formula, symmetry, theory, result, experiment
Ni9ZnO10, P-1, r2SCAN+U, "mean linear thermal expansion at 300 K in the full quasi-harmonic approximation by r2SCAN+U 10.3 10⁻⁶/K; share of the positive part of the expansion at 300 K that modes with a negative Grüneisen parameter cancel, by r2SCAN+U 0.00 %", -
bunsenite (NiO), -, r2SCAN+U, "mean linear thermal expansion at 300 K in the full quasi-harmonic approximation by r2SCAN+U 10.2 10⁻⁶/K; share of the positive part of the expansion at 300 K that modes with a negative Grüneisen parameter cancel, by r2SCAN+U 0.00 %", linear thermal expansion coefficient 14 10⁻⁶/K
TiMnCa2O6, P21/c, r2SCAN+U, "mean linear thermal expansion at 300 K in the full quasi-harmonic approximation by r2SCAN+U 9.3 10⁻⁶/K; share of the positive part of the expansion at 300 K that modes with a negative Grüneisen parameter cancel, by r2SCAN+U 0.00 %", -
double perovskite WMnBa2O6, -, r2SCAN+U, "mean linear thermal expansion at 300 K in the full quasi-harmonic approximation by r2SCAN+U 10.7 10⁻⁶/K; share of the positive part of the expansion at 300 K that modes with a negative Grüneisen parameter cancel, by r2SCAN+U 0.00 %", -
Li4Cr5Ti3O16, P2/m, r2SCAN+U, "mean linear thermal expansion at 300 K in the full quasi-harmonic approximation by r2SCAN+U 9.9 10⁻⁶/K; share of the positive part of the expansion at 300 K that modes with a negative Grüneisen parameter cancel, by r2SCAN+U 0.00 %", -
β-MnO2, -, r2SCAN+U, "mean linear thermal expansion at 300 K in the full quasi-harmonic approximation by r2SCAN+U 4.8 10⁻⁶/K; share of the positive part of the expansion at 300 K that modes with a negative Grüneisen parameter cancel, by r2SCAN+U 4 %; thermoelastic relaxation strength at 300 K by r2SCAN+U 4.65 parts per thousand", "linear thermal expansion coefficient 8.53 10⁻⁶/K (powder, 298 to 673 K, high-temperature in situ X-ray diffraction in air)"
A-site-ordered perovskite Cr4Cu3YO12, -, r2SCAN+U, "mean linear thermal expansion at 300 K in the full quasi-harmonic approximation by r2SCAN+U 6.2 10⁻⁶/K; share of the positive part of the expansion at 300 K that modes with a negative Grüneisen parameter cancel, by r2SCAN+U 0.00 %", -
CoLi4TeO6, C2, r2SCAN+U, "mean linear thermal expansion at 300 K in the full quasi-harmonic approximation by r2SCAN+U 19.8 10⁻⁶/K; share of the positive part of the expansion at 300 K that modes with a negative Grüneisen parameter cancel, by r2SCAN+U 2 %", -
Cr4SiS8, F-43m, r2SCAN+U, "mean linear thermal expansion at 300 K in the full quasi-harmonic approximation by r2SCAN+U 9.4 10⁻⁶/K; share of the positive part of the expansion at 300 K that modes with a negative Grüneisen parameter cancel, by r2SCAN+U 0.00 %", -
gamma-Fe2SiO4, -, r2SCAN+U, "mean linear thermal expansion at 300 K in the full quasi-harmonic approximation by r2SCAN+U 6.7 10⁻⁶/K; share of the positive part of the expansion at 300 K that modes with a negative Grüneisen parameter cancel, by r2SCAN+U 0.00 %", "Fe2SiO4 (fayalite, Pnma): linear thermal expansion coefficient 10.2 10⁻⁶/K (293 to 1073 K)"